First-principles data

V₂Co₃Ni (No. 5) by PET-OMat-S (machine-learned potential) -> volume 11.4 A^3/atom
Nb₂Te₉ (No. 15) by r2SCAN+D3(BJ) -> volume 32.5 A^3/atom
silver(II) fluoride (No. 64) by optB88-vdW -> volume 14.4 A^3/atom; vs measured: AgF2 (Pbca): volume 13.59 Å³/atom (diffraction)
HgGaN₃O₆ (No. 146) by DFT-PBEsol -> volume 14.8 A^3/atom
Cd₂GeSe₄ (No. 121) by MACE-MPA-0 (machine-learned potential) -> volume 30.0 A^3/atom
V₂O (No. 164) by mBEEF -> volume 10.4 A^3/atom
Ta₈Ru₃Zn (No. 123) by DFT-HSE06 -> volume 16.5 A^3/atom
Fe₄Pt₆CoNi (No. 123), at 4 GPa by DFT-r2SCAN -> volume 13.4 A^3/atom
P3-NaVS₂, -2% uniaxial strain along [11-20] by SevenNet-0 (machine-learned potential) (remark: not the ground state) -> volume 18.2 A^3/atom; vs measured: unstrained NaVS2 (R3m): volume 16.98 Å³/atom (diffraction)
CmS2 (P21/m) by DFT-r2SCAN -> volume 20.8 A^3/atom
CBrN (No. 129) by DFT (LDA) -> volume 20.5 A^3/atom
SrCoHgGa₂ (No. 123) by DFT-r2SCAN -> volume 21.4 A^3/atom
Zn₂GeVP₄ (No. 82) by DFT-PBEsol -> volume 19.7 A^3/atom
MoIr₅ (No. 65) by DFT-r2SCAN -> volume 14.5 A^3/atom
Nb₃Ga₂ (No. 127) by DFT-r2SCAN -> volume 16.7 A^3/atom; vs measured: volume 16.77 Å³/atom (diffraction)
M-niobium pentoxide by r2SCAN+SOC -> volume 14.2 A^3/atom; vs measured: volume 14.29 Å³/atom (diffraction)
NiRhF6 (R-3) by DFT-r2SCAN -> volume 11.7 A^3/atom
Mg₈SeTe₇ (No. 25) by DFT-r2SCAN -> volume 32.7 A^3/atom
MgSc₂N (No. 194), -3% biaxial strain in the (0001) plane by MACE-MPA-0 (machine-learned potential) -> volume 17.1 A^3/atom
CsRbCu₂F₆ (No. 97) by DFT (LDA) (remark: doubtful: it relaxed to a cell whose proportions differ from the given one's by over 8%) -> volume 13.1 A^3/atom
AuCoO₂ (No. 166) by DFT-r2SCAN -> volume 11.0 A^3/atom
CaPt₄In₂Sn (No. 166) by DFT-PBEsol -> volume 18.3 A^3/atom
Y₃Ru₂Pb (No. 123) by DFT-PBEsol -> volume 21.9 A^3/atom
TiReSTe₃ (No. 156) by r2SCAN+rVV10 -> volume 25.1 A^3/atom
URhAl (No. 189), +2.25% uniaxial strain along [0001] by DFT-r2SCAN -> volume 18.8 A^3/atom; vs measured: unstrained URhAl (P-62m): volume 18.79 Å³/atom (diffraction)
Ti₂Sn (No. 194), -2.4% biaxial strain in the (10-10) plane by PET-OMat-S (machine-learned potential) -> volume 17.9 A^3/atom; vs measured: unstrained Ti2Sn (P63/mmc): volume 17.81 Å³/atom (diffraction)
HfSn₂S₅Se (No. 8), at 0.5 GPa by r2SCAN+rVV10 -> volume 23.1 A^3/atom
Rh₃AgCu₂Al₂ (No. 47), +1.6% uniaxial strain along [010] by r2SCAN+SOC -> volume 13.5 A^3/atom
K2O8IBr (I-4m2) by DFT-r2SCAN -> volume 17.7 A^3/atom
HfGeSi₂O₈ (No. 143), +1.6% biaxial strain in the (0001) plane by DFT-r2SCAN -> volume 19.1 A^3/atom
KIn₂TiCl₆ (No. 146) by PET-OMat-S (machine-learned potential) -> volume 31.4 A^3/atom
NiAl2Cu3 (Pmmm) by DFT (LDA) -> volume 11.5 A^3/atom